Simulation summary

Ba(VO)2F8·H2O in Fdd2 was studied in HSE06, where its computed smallest direct gap equals 4.56 eV, its mass per unit volume equals 2.34 g/cm3 and its decomposition energy (negative if stable) equals 24 meV atom⁻¹.
Within r2SCAN, trigonal HfO₆W₂ in P3̄1m is found to have a mass per unit volume of 10.29 g/cm3, a decomposition energy (negative if stable) of 179 meV atom⁻¹, a cohesive energy of 6.86 eV per atom and a D(E_F) of 0.29 per eV per atom.
Within r²SCAN+rVV10, tetragonal AsKMn₂Te(103) surface in I4mm is found to have a surface energy per unit area of 0.56 J/m².
Within r2SCAN, trigonal Al₂NTi₄(011̄2) surface in P3̄m1 is found to have a surface energy per unit area of 1.83 J/m².
Within PET-MAD, harmonic, on a structure that the potential relaxed and DFT didn't, RuAl2Si in P63/mmc is found to have a MLIP-predicted lowest ω_opt(Γ) (< 0 if imaginary) of 116 1/cm, a maximum phonon frequency at Γ from a machine-learned interatomic potential (no NAC) of 377 1/cm, a lowest vibrational wavenumber among modes that double the unit cell (machine-learned force field, negative when imaginary) of 75 1/cm, a largest imaginary phonon frequency from a machine-learning potential (given as negative, 0 if none) of 0 1/cm, a MLIP maximum phonon frequency of 442 1/cm and an average phonon frequency from a machine-learning interatomic potential of 258 1/cm.
Within r2SCAN, tetragonal Co₈Fe₃Ga₄Ta in P4/mmm is found to have a mass per unit volume of 9.55 g/cm3, a decomposition energy (negative if stable) of 81 meV atom⁻¹, a cohesive energy of 4.65 eV per atom and a D(E_F) of 0.31 per eV per atom.
Within r2SCAN, orthorhombic Mg₂N₄SiZn₂ in Pbca is found to have a formation enthalpy of -0.75 eV per atom.
γ-FeHO₂ in Cmc2₁ was studied in r²SCAN+U+rVV10, by a search for non-collinear orders, where its total magnetic moment allowing for noncollinear order equals 0.00 μB per formula unit.
Within r²SCAN+U+rVV10, monoclinic F₄FeNbO₂ in Pc is found to have a magnetic moment of 0.00 μB per atom.
Within r²SCAN+rVV10, troilite (FeS) is found to have a highest magnetic moment on any atom of 3.16 μB, a J_s of 0.00 T and a magnetic energy difference ΔE = E_other − E_FM (lowest-energy other order) of -297.3 meV per magnetic atom. Experimentally, it has an ordered moment of 3.21 μB (for Fe).
Within r2SCAN, hexagonal OsW in P6̄m2 is found to have a formation enthalpy of 0.14 eV per atom.
calcite-type AlBO₃ was studied in r2SCAN, where its mass per unit volume equals 3.60 g/cm3, its decomposition energy (negative if stable) equals 2 meV atom⁻¹ and its cohesive energy equals 6.62 eV per atom.
MgMo2O5 in Cmcm was studied in r²SCAN+U, where its bulk modulus K equals 167 GPa.
Within r2SCAN, monoclinic O₅Sn₃V in P2₁/c is found to have a formation enthalpy of -1.80 eV per atom.
hexagonal B₄HfMn in P6/mmm was studied in r2SCAN, where its formation enthalpy equals -0.68 eV per atom.
Within r2SCAN, calcite-type NNaO₃ is found to have a cell volume per atom of 12.2 Å3/atom. Experimentally, it has a volume of 12.28 Å³/atom (diffraction).
Within r²SCAN+rVV10, rhombohedral AlCOSc in R3̄m is found to have a magnetic moment of 0.00 μB per atom.
Within r2SCAN, rhombohedral Fe₃Pt₄ in R3 is found to have a bulk modulus K of 217 GPa.
monoclinic O₁₈Sr₆Tc₂Ti₃Zr in C2/m was studied in r²SCAN+U, where its mass per unit volume equals 5.54 g/cm3 and its decomposition energy (negative if stable) equals 11 meV atom⁻¹.
tetragonal B₃₀Ba₄Li₅ in P4/m was studied in PBEsol, where its modulus of rigidity equals 134 GPa and its modulus of elasticity equals 308 GPa.
behierite (BO₄Ta) was studied in HSE06, where its computed smallest direct gap equals 5.30 eV, its mass per unit volume equals 8.04 g/cm3 and its decomposition energy (negative if stable) equals -56 meV atom⁻¹. In experiments on BO4Ta (I41/amd), the density is 7.86 g/cm³ (behierite).
Nowotny–Juza LiPZn was studied in r2SCAN, where its bulk modulus K equals 70 GPa.
orthorhombic B₃Ba₂ClO₉Sr₃ in C222₁ was studied in r2SCAN, where its bulk modulus K equals 73 GPa.
Within r2SCAN, cubic LaPdSb in F4̄3m is found to have a relative energy of the ZrBeSi-type structure of -23 meV atom⁻¹.